DFT results

intermetallic WFe<sub>2</sub>Al [No. 139]; PBE; magnetic moment per atom 0.0 μB/atom
MoMnO4 [Cmmm], at 5 GPa; LDA; magnetic moment per atom 0.4 μB/atom
intermetallic FeNi [No. 166]; r2SCAN; magnetic moment per atom 1.7 μB/atom [measured: Fe0.5Ni0.5 (alloy, Fm-3m): saturation moment per atom = 1.65 μB (magnetisation)]
NiO (nickel oxide) [No. 129]; r²SCAN+rVV10 (remark: doubtful); magnetic moment per atom 0.4 μB/atom
pyrite CoS<sub>2</sub>; PBEsol; magnetic moment per atom 0.3 μB/atom [measured: saturation moment per atom = 0.28 μB (pyrite)]
intermetallic SrFe<sub>4</sub>Pb<sub>2</sub> [No. 140]; PBE; magnetic moment per atom 1.4 μB/atom
K<sub>2</sub>Cr<sub>2</sub>MnO<sub>7</sub> (potassium chromium manganese oxide) [No. 4]; r2SCAN; magnetic moment per atom 0.0 μB/atom
intermetallic FeHg<sub>13</sub> [No. 12]; PBEsol; magnetic moment per atom 0.2 μB/atom
TiReTe<sub>4</sub> (titanium rhenium telluride) [No. 187], at 0.5 GPa; rVV10; magnetic moment per atom 0.0 μB/atom
KMnP (potassium manganese phosphide) [No. 129]; LDA (remark: not the ground state); magnetic moment per atom 0.5 μB/atom
RuCoNi2Al4 [R-3m]; revPBE; magnetic moment per atom 0.2 μB/atom
ReSTe [No. 187]; PBE+D3(BJ); magnetic moment per atom 0.1 μB/atom